DFT results

| Compound | Symmetry | Theory | Remark | Result | observed |
|---|---|---|---|---|---|
| Rh3Si4 | Pnma | r2SCAN+rVV10//rev-vdW-DF2 | - | formation energy from the elements -0.74 eV atom⁻¹ | - |
| TiB | Pnma | optB88-vdW//rev-vdW-DF2 | not checked against measurements | formation energy from the elements -0.83 eV atom⁻¹ | formation enthalpy = -160.2 kJ/mol (orthorhombic, 298 K) |
| molybdenum(IV) chloride (MoCl$_{4}$) | P-31m | r2SCAN+rVV10//rev-vdW-DF2 | not checked against measurements; has imaginary modes; open d shells are described poorly without a U | formation energy from the elements -1.11 eV atom⁻¹ | MoCl4 (phase not stated): formation enthalpy = -114.8 kcal/mol (298 K) |
| titanium diphosphide (TiP$_{2}$) | Pnma | r2SCAN+rVV10//rev-vdW-DF2 | not checked against measurements | formation energy from the elements (from solid Ti and black phosphorus) -0.93 eV atom⁻¹ | - |
| Ta3O8 | Pmma | r2SCAN+rVV10//rev-vdW-DF2 | not checked against measurements; open d shells are described poorly without a U | formation energy from the elements -2.89 eV atom⁻¹ | - |
| tungsten dioxydifluoride (WO$_{2}$F$_{2}$) | Cmcm | optB88-vdW//rev-vdW-DF2 | not checked against measurements; has imaginary modes | formation energy from the elements (from solid W and O₂ gas and F₂ gas) -2.63 eV atom⁻¹ | - |
| intermetallic MoAl$_{12}$ | Im-3 | optB88-vdW//rev-vdW-DF2 | - | formation energy from the elements -0.14 eV atom⁻¹ | - |
| intermetallic Pt$_{7}$Zn$_{12}$ | Pbam | RPBE//rev-vdW-DF2 | not checked against measurements | formation energy from the elements -0.48 eV atom⁻¹ | - |
| niobium phosphide (Nb$_{3}$P) | P4$_{2}$/n | r2SCAN+rVV10//rev-vdW-DF2 | not checked against measurements | formation energy from the elements (from solid Nb and black phosphorus) -0.74 eV atom⁻¹ | - |
| titanium(IV) carbide (TiC) | Fm-3m | RPBE on rescaled r2SCAN geometries | - | formation energy from the elements -0.87 eV atom⁻¹ | formation enthalpy = -43.9 kcal/mol (B1, 298 K) |
| beta-zirconium(II) iodide | - | optB88-vdW//rev-vdW-DF2 | not checked against measurements | formation energy from the elements (from solid Zr and I₂ gas) -1.24 eV atom⁻¹ | - |
| iridium silicide (Ir$_{3}$Si$_{4}$) | Pnma | r2SCAN+rVV10//rev-vdW-DF2 | - | formation energy from the elements -0.69 eV atom⁻¹ | - |
| intermetallic WAl$_{12}$ | Im-3 | r2SCAN+rVV10//rev-vdW-DF2 | - | formation energy from the elements -0.06 eV atom⁻¹ | - |
| fluorite-type nickel disilicide | - | optB88-vdW//rev-vdW-DF2 | - | formation energy from the elements -0.24 eV atom⁻¹ | formation enthalpy = -94.2 kJ/mol (298 K) |
| ditantalum silicide (Ta$_{2}$Si) | I4/mcm | rev-vdW-DF2 | - | formation energy from the elements -0.52 eV atom⁻¹ | formation enthalpy = -126.4 kJ/mol (tetragonal) |
| WI2 | Cmce | rev-vdW-DF2 | not checked against measurements | formation energy from the elements (from solid W and I₂ gas) -0.43 eV atom⁻¹ | - |
| IrO2 | P42/mnm | r2SCAN+rVV10//rev-vdW-DF2 | not checked against measurements | formation energy from the elements -0.99 eV atom⁻¹ | formation enthalpy = -240.2 kJ/mol |
| niobium fluoride (Nb$_{2}$F$_{5}$) | Im-3m | rev-vdW-DF2 | not checked against measurements; has imaginary modes; open d shells are described poorly without a U | formation energy from the elements -2.85 eV atom⁻¹ | - |
| nickel monophosphide (NiP) | Pbca | r2SCAN+rVV10//rev-vdW-DF2 | not checked against measurements | formation energy from the elements (from solid Ni and black phosphorus) -0.48 eV atom⁻¹ | - |
| zirconium phosphide (Zr$_{3}$P) | P4$_{2}$/n | optB88-vdW//rev-vdW-DF2 | not checked against measurements | formation energy from the elements (from solid Zr and black phosphorus) -0.88 eV atom⁻¹ | - |
| vanadium phosphide (V$_{5}$P$_{3}$) | P6$_{3}$/mcm | optB88-vdW//rev-vdW-DF2 | not checked against measurements | formation energy from the elements (from solid V and black phosphorus) -0.74 eV atom⁻¹ | - |
| MgNi2-type Zn$_{2}$Ta | - | optB88-vdW//rev-vdW-DF2 | not checked against measurements | formation energy from the elements -0.07 eV atom⁻¹ | - |
| TaB2 | P6/mmm | r2SCAN | - | formation energy from the elements -0.67 eV atom⁻¹ | formation enthalpy = -209.3 kJ/mol (hexagonal) |
| copper silicide (Cu$_{15}$Si$_{4}$) | I-43d | rev-vdW-DF2 | - | formation energy from the elements -0.05 eV atom⁻¹ | - |
| VO3 | C2/m | RPBE//rev-vdW-DF2 | not checked against measurements; has imaginary modes; open d shells are described poorly without a U | formation energy from the elements -1.86 eV atom⁻¹ | - |
| scandium carbide (Sc$_{4}$C$_{3}$) | I-43d | optB88-vdW//rev-vdW-DF2 | not checked against measurements | formation energy from the elements -0.64 eV atom⁻¹ | - |
| TiAlN2 | I41/amd | r2SCAN | - | formation energy from the elements -1.56 eV atom⁻¹ | - |
| CaF2-type cobalt disilicide | - | r2SCAN+rVV10//rev-vdW-DF2 in VASP | - | formation energy from the elements -0.42 eV atom⁻¹ | formation enthalpy = -102.93 kJ/mol, or -0.35559 eV/atom |
| C14 zirconium dialuminide | - | rev-vdW-DF2 | - | formation energy from the elements -0.54 eV atom⁻¹ | formation enthalpy = -147 kJ/mol (give or take 0.024, at 298 K, from a review of thermodynamic studies) |
| divanadium hydride (V$_{2}$H) | C2/m | r2SCAN+rVV10//rev-vdW-DF2 | not checked against measurements | formation energy from the elements -0.19 eV atom⁻¹ | - |
| Magnéli phase Ti$_{7}$O$_{13}$ | - | rev-vdW-DF2 | not checked against measurements; has imaginary modes; open d shells are described poorly without a U | formation energy from the elements -3.18 eV atom⁻¹ | formation enthalpy = -6178 kJ/mol (298 K) |
| tantalum(IV) carbide (TaC) | Fm-3m | PBEsol on rescaled r2SCAN geometries | - | formation energy from the elements -0.67 eV atom⁻¹ | formation enthalpy = -144.1 kJ/mol (compiled thermochemical value) |